Computed values

Task: estimate the HSE06+D3(BJ) result for a sheet of TaNiTe2 (Pmna) (2 layers).
Answer: density of states within about 0.2 eV of the Fermi level 0.355 states/eV per atom

Q: What does LDA give for a neutral Mn interstitial in Zr6MnSi2 (P31m) (27-atom cell, from the pure elements) (remark: doubtful: it includes the strain energy of another functional's geometry)?
A: The defect formation energy is 1.4 eV.

Task: estimate the MACE-MPA-0 (machine-learned potential) result for Ag2Al6Co3Ni (I4mm, No. 107).
Answer: shear modulus (Hill average) 55.73 GPa, Young's modulus (Hill average) 147.9 GPa, highest zone-centre vibration of the computed cell 350.6 cm⁻¹, energy of mixing from Co2AgAl3 and Ni2AgAl3 in the P4/mmm structure 4.418 meV/atom, Poisson's ratio (Hill average) 0.327 and longitudinal speed of sound in a polycrystal 5.794 km/s

Q: What does SevenNet-l3i5 (machine-learned potential) give for Ba2Ge2Mg6Si (Amm2, No. 38)?
A: The volume is 27 Å³/atom.

Q: What does HSE06 give for RaMgPH (P3m1)?
A: The hole mass (harmonic mean over directions) is 0.764 m_e.

Q: What does PBEsol give for neutral interstitial copper in Al6GaN8Y (P-42m, No. 111) (simulation box of 32 atoms) (remark: doubtful)?
A: The net spin moment of the cell is 0.253 μB and the largest spin moment on one atom is 0.009 μB.

Task: estimate the BEEF-vdW result for CdGeMg4S4Te2 (Cm, No. 8) (remark: doubtful: it includes the strain energy of another functional's geometry).
Answer: energy of formation -0.9 eV/atom

Task: estimate the r²SCAN result for Fe2MnPt8 (C2/m, No. 12).
Answer: lattice constant a 13.91 Å, lattice constant b 3.928 Å, lattice constant c 6.205 Å, density 17.62 g/cm³, mean distance to the nearest neighbour 2.666 Å and β of the conventional cell 106.3 °

Task: estimate the r²SCAN result for a neutral Ti vacancy (12-fold site) in Ti6CuGa2 (P-62m) (27-atom cell).
Answer: density of states within about 0.4 eV of the Fermi level 1.119 states/eV per atom

Q: What does r²SCAN give for Au5SbSi (P4/mmm, No. 123)?
A: The density of states within about 0.4 eV of the Fermi level is 0.273 states/eV per atom.

Task: estimate the MACE-MPA-0+D3(BJ) (machine-learned potential) result for arsenic at the tellurium position in GaInSTe (P-6m2, No. 187) (substitution level 1/8).
Answer: substitution energy 0.8 eV

Q: What does r²SCAN give for a (010)-oriented surface of Al2GaP2Sb (Cm, No. 8) (6.0 Å thick layer)?
A: The calculated band gap is 0.6 eV.

Q: What does r2SCAN+rVV10 give for Ta2WMoO11 (R3m)?
A: The calculated band gap is 3.2 eV.

Task: estimate the PBEsol result for a neutral In vacancy in zinc-blende InAs (F-43m) (32-atom cell) (remark: doubtful).
Answer: net spin moment of the cell 0.333 μB and largest spin moment on one atom 0.023 μB

Task: estimate the r²SCAN result for a (010) film of Ti4Fe2As3 (about 11 Å thick ({10-10} on the underlying hexagonal axes)).
Answer: density of states within about 0.2 eV of the Fermi level 0.580 states/eV per atom, spin polarisation near the Fermi level -17.32 % and largest spin moment on one atom 2.748 μB

Q: What does r²SCAN give for the (110) surface of RbBaHgBi (F-43m) (11.9 Å film)?
A: The ionization energy is 2.8 eV.

Q: What does r²SCAN give for a neutral platinum-on-copper antisite defect in AlCuPt2 (I4/mmm, No. 139) (32-atom supercell, elemental reference states)?
A: The defect formation energy is 0.7 eV.

Task: estimate the r2SCAN+D3(BJ) result for the (001) surface of In2HfO5 (Cmcm) (10.7 Å film).
Answer: ionization energy 6.4 eV

Experimentally, AlAs (F-43m) has a band gap of 2.16 eV (cubic, indirect).
Q: What does HSE06 give for zinc-blende aluminium arsenide (F-43m, No. 216)?
A: The calculated widest gap near the Fermi level is 2.142 eV and the calculated gap between filled and empty levels is 2.142 eV.

Task: estimate the r2SCAN+rVV10 result for a neutral molybdenum-on-titanium antisite defect (site 3 of 4) in C2MoSiTi2 (P3m1, No. 156) (48-atom supercell, elemental reference states).
Answer: defect formation energy 1.7 eV

Q: What does HSE12s give for a (100)-oriented surface of GaLaRh (P4/nmm, No. 129) (10.7 Å thick layer)?
A: The work function is 3.2 eV.

Q: What does SevenNet-0 (machine-learned potential) give for Ca10N4S3Se (P1, No. 1)?
A: The transverse speed of sound in a polycrystal is 3.265 km/s and the elastic Debye temperature is 390.3 K.

Task: estimate the r²SCAN result for Rb5Co2O4 (P-1).
Answer: lattice constant a 6.984 Å, lattice constant b 9.227 Å and lattice constant c 9.555 Å

Task: estimate the r²SCAN result for Ba2IrO6Zn (Fm-3m, No. 225) (remark: not the ground state).
Answer: energy of formation -2.0 eV/atom

Task: estimate the r²SCAN result for CrKNa2O4 (I-42m, No. 121).
Answer: lattice constant a 5.737 Å, lattice constant c 7.154 Å, density 2.836 g/cm³, mean distance to the nearest neighbour 1.984 Å and shortest distance between two atoms 1.704 Å

Task: estimate the LDA result for a (110)-oriented surface of MgNi2Sb (Fm-3m, No. 225) (10.8 Å thick layer).
Answer: density of states within about 0.2 eV of the Fermi level 0.547 states/eV per atom

Task: estimate the SCAN+rVV10 result for NiO6SrTe (P312, No. 149).
Answer: mean electron mass 2.27 m_e

Task: estimate the mBEEF result for a (100)-oriented surface of dimagnesium silicide (Mg2Si) (P4/nmm, No. 129) (10.3 Å thick layer).
Answer: work function 3.9 eV

Task: estimate the HSE06 result for a slab model of the (101) surface of CuTa (≈10-Å-thick layer, film plane {221} in the underlying cubic frame).
Answer: density of states within about 0.2 eV of the Fermi level 0.607 states/eV per atom

Task: estimate the r²SCAN result for CuMg5Rh6 (C2/m, No. 12).
Answer: density of states within about 0.4 eV of the Fermi level 0.809 states/eV per atom

Experimentally, Al7As4Sb3 (alloy, F-43m) has a band gap of 1.64 eV (film, photocurrent spectrum).
Q: What does r²SCAN give for Al7As4Sb3 (Imm2, No. 44)?
A: The calculated widest gap near the Fermi level is 1.081 eV and the calculated gap between filled and empty levels is 1.081 eV.

Q: What does PET-OMat-S (machine-learned potential) give for a neutral nickel vacancy defect (site 1 of 5) in Fe3Ni8Pt (P2/m, No. 10) (24-atom supercell, elemental reference states)?
A: The defect formation energy is 1.8 eV.